{"compound": "C14 Laves phase TaCo2", "system": "(10-10) surface, 4.1 Å film", "method": "PET-OMAD-S (machine-learned potential)", "surface energy [J/m²]": 2.92}
{"compound": "B1 HfC", "system": "(001) surface, 16.3 Å film", "method": "DFT-PBE", "work function [eV]": 4.13, "measured": "HfC (Fm-3m): work function 4.63 eV"}
{"compound": "SrCaRu2O6", "space_group": "Amm2", "system": "neutral O vacancy (site 2 of 4), 30-atom cell", "method": "DFT-PBE", "density of states within about 0.4 eV of the Fermi level [states/eV per atom]": 0.670}
{"compound": "ZnAs", "space_group": "Pbca", "system": "(001) surface, 3.8 Å film", "method": "rev-vdW-DF2", "ionization potential [eV]": 4.85}
{"compound": "Sn2PtS4Se2", "space_group": "P-3m1", "system": "substitutional P impurity at the S site (P_S) (next to 3 Sn), 1 in 16", "method": "r2SCAN+rVV10", "remark": "doubtful: the moment doesn't fit the electron count, so bands are partly filled on this k-mesh", "net spin moment of the cell [μB]": 0.556, "largest spin moment on one atom [μB]": 0.065}
{"compound": "zinc-blende ZnS", "space_group": "F-43m", "system": "(110) surface, 3.8 Å film", "method": "revPBE+D3", "ionization potential [eV]": 6.06, "measured": "ionisation energy 7.5 eV ((110) face, photoemission)"}
{"compound": "Se", "space_group": "Pbam", "method": "rev-vdW-DF2", "density of states within about 0.4 eV of the Fermi level [states/eV per atom]": 0.506}
{"compound": "VGe3", "space_group": "Pm-3n", "system": "neutral vanadium antisite on the Ge site, 32-atom cell, Ge-rich", "method": "DFT-PBEsol", "remark": "doubtful", "formation energy [eV]": -1.34}